At the PET-OMat-S (machine-learned potential) level, a neutral indium interstitial (In(i)) in GaInZnSe3Te (space group P1) (pure-element reservoirs, 35-atom supercell) shows a defect formation enthalpy ΔHf of 1.34 eV.

At the HSE12 level, the (100) face of Al3Co4Ta (space group I4/mmm) (t_film = 6.1 Å) shows a calculated band gap of 0.00 eV.

According to PBEsol, a neutral As-on-P antisite in Hf2AsP (space group P63/mmc) (32-atom cell) has an average DOS within approximately ±0.4 eV of the Fermi level of 0.241 states/eV per atom.

According to r2SCAN+rVV10, a 2D form of SnMnSe4 (space group P2/m) (1-layer) has an average DOS within approximately ±0.2 eV of the Fermi level of 0.131 states/eV per atom, a spin polarization near the Fermi level of 22.42 % and a max. atomic spin moment ms of 3.392 Bohr magnetons.

According to MVS, a (0001) film of CoNi2 (about 12 Å thick ({111} on the underlying cubic axes), with Fe for the outermost Ni) has an electron work function of 5.00 eV.

At the HSE06 level, the (100) face of KRbSb2S4 (space group C2) (t_film = 7.6 Å) shows an ionization potential (IP) of 4.66 eV.

At the MS0 level, Bi12Sn3S19Cl2 (space group Cm) (middle impurity pair) (remark: doubtful: it includes the strain energy of another functional's geometry) shows an energy of the pair relative to the two isolated defects of 0.561 eV.

At the r²SCAN level, SrCuPtGe2 (space group I-4m2) shows a volume per atom of 19.3 A^3/atom.

According to PET-MAD-S 1.6 (machine-learned potential), Ag2YLa (space group Fm-3m) has a G_Hill of 17.23 GPa, a VRH Young's modulus of 46.73 GPa, a C11 of 69.94 GPa, a C12 of 46.20 GPa, a C44 of 22.13 GPa and a Poisson's ratio (Voigt–Reuss–Hill average) of 0.356.

According to PBEsol, neutral rhodium on the zinc site (RhZn) (next to 12 Zn) in Zn7Rh (space group Fm-3m) (32-site supercell) has an average DOS within approximately ±0.4 eV of the Fermi level of 0.366 states/eV per atom.

At the r2SCAN+D3(BJ) level, N substituting for O (6-fold site) in Sr6NbO8 (space group I4/mmm) (1 in 16) shows an average DOS within approximately ±0.4 eV of the Fermi level of 0.411 states/eV per atom.

At the r2SCAN+SOC level, the (100) surface of BaAg2GaGe (space group P4/nmm) (4.5 Å film) (remark: doubtful) shows an average DOS within approximately ±0.2 eV of the Fermi level of 0.365 states/eV per atom.

In the lab, PdSi (B31, Pnma) shows a band gap of 0 eV (a metal, no gap). At the r²SCAN level, palladium monosilicide (PdSi) (space group P4/nmm) shows a calculated band gap of 0.00 eV.

At the r²SCAN level, the (311) face of AlY3 (space group Pm-3m) (t_film = 8.5 Å) shows a mean nearest-neighbour (NN) spacing of 3.128 angstrom, a film thickness (nucleus to nucleus) of 7.294 angstrom and a closest atom–atom distance of 2.986 angstrom.

In the lab, undoped ZnS (6H, P63mc) shows a band gap of 3.84 eV. According to TASK, zinc-site scandium (ScZn) (site 2 of 3) in 6H-zinc sulfide (1 of 18 replaced) has a calculated largest spacing between adjacent energy levels near the Fermi level of 3.601 eV and a calculated energy gap between occupied and unoccupied states of 0.000 eV.

At the PET-OMat-S (machine-learned potential) level, NbAu (space group P4/mmm) shows a C44 of 106.5 GPa, a Poisson's ratio (Voigt–Reuss–Hill average) of 0.324, a longitudinal sound velocity vl (polycrystalline) of 4.441 km/s, a polycrystalline transverse sound velocity of 2.268 km/s and a Debye temperature from elastic constants of 290.1 K.

At the PBEsol level, a neutral O interstitial in Sr2Fe2OS2F2 (space group I4/mmm) (36-atom cell) shows a largest displacement of a host atom of 0.495 angstrom.

According to LDA, a 2D form of Pb2CaBr6 (space group C2/m) (1-layer) has an ionization potential (IP) of 7.15 eV.

At the r2SCAN+D3(BJ)-ATM level, the (100) face of ScSr2O3F (space group P4/nmm) (t_film = 8.0 Å) (remark: doubtful: it includes the strain energy of another functional's geometry) shows a specific surface energy of 0.97 J m⁻².

In the lab, Ni (Fm-3m) shows a C44 of 118.5 GPa (single crystal, 298 K, demagnetised), an ordered moment of 0.6 μB (fcc, for Ni, 0 K, neutron diffraction), a Poisson's ratio of 0.31 (polycrystal, 295 K), a longitudinal speed of sound of 5.85 km/s, a transverse speed of sound of 3 km/s (isotropic) and a Debye temperature of 450 K (calorimetric, low-temperature limit). At the PBEsol level, fcc nickel shows a C44 of 148.0 GPa, a max. atomic spin moment ms of 0.636 Bohr magnetons, a Poisson's ratio (Voigt–Reuss–Hill average) of 0.295, a longitudinal sound velocity vl (polycrystalline) of 6.293 km/s, a polycrystalline transverse sound velocity of 3.391 km/s and a Debye temperature from elastic constants of 516.7 K.

According to PBEsol, a neutral rhodium monovacancy (VRh) in Rh2SrSiGe (space group I4mm) (pure-element reservoirs, 25-atom supercell) has a defect formation enthalpy ΔHf of 2.43 eV.

According to BEEF-vdW, Tl2Al4Ga3Hf3 (space group F222) has a heat of formation of -0.16 eV per atom.

At the HSEsol level, the (11-20) surface of CoAuSn6 (space group R-3) (12.6 Å film) shows a calculated band gap of 0.00 eV.

According to r²SCAN, LuCsTe2 (space group R-3m) has a mh* (harmonic average over directions) of 0.344 m_0.